First-principles data

Co3CdN (space group Pm-3m) by revPBE -> total magnetic moment per atom 0.69 μB/atom
CaMn₂V₂O₇ (space group Cmc2₁) by r²SCAN -> total magnetic moment per atom 0.00 μB/atom
inverse Heusler Mn₂CoAl, in the Mn₂CoSi lattice by r²SCAN+rVV10 -> total magnetic moment per atom 1.93 μB/atom; vs measured: unstrained Mn2CoAl (F-43m): saturation moment per atom = 0.5 μB (polycrystal, 5 K, SQUID magnetometry)
GdTlSeTe (space group R3m) by optB86b-vdW+U -> total magnetic moment per atom 1.75 μB/atom
YNi2B (space group P6222) by PBE -> total magnetic moment per atom 0.00 μB/atom
Pb2CrTaO6 (space group Fm-3m) by PBE+U -> total magnetic moment per atom 0.00 μB/atom
CoAg₂Al₅ (space group P-3m1), under uniaxial strain of +0.8% in the [0001] direction by MS2 -> total magnetic moment per atom 0.13 μB/atom
NbOsCo₃Cu₃ (space group P-4m2) by BLYP -> total magnetic moment per atom 0.37 μB/atom
Ta₂V₃C₅ (space group P-6m2), in the Ta₂Nb₃C₅ lattice by PBE -> total magnetic moment per atom 0.28 μB/atom
KLiMoCl₆ (space group F-43m) by WC -> total magnetic moment per atom 0.22 μB/atom
BaCo₂As₂ (space group I4/mmm), under biaxial strain of +4.5% in the (001) plane by LAK -> total magnetic moment per atom 0.30 μB/atom
GdYSi₄ (space group I-4m2), shear strain of +2.25% between the [001] and [100] directions by PBEsol -> total magnetic moment per atom 1.13 μB/atom
Mn3GaN (space group Pm-3m) by LAK -> total magnetic moment per atom 2.26 μB/atom
β-chromium phosphate by SCAN (remark: not the ground state) -> total magnetic moment per atom 0.50 μB/atom
AgCrTaO5 (space group C2/c) by r²SCAN -> total magnetic moment per atom 0.25 μB/atom
half-Heusler MnPdSb, antiferromagnetic order between adjacent (111) planes by SCAN -> total magnetic moment per atom 0.00 μB/atom; vs measured: MnPdSb (F-43m): net moment = 1.32 μB/atom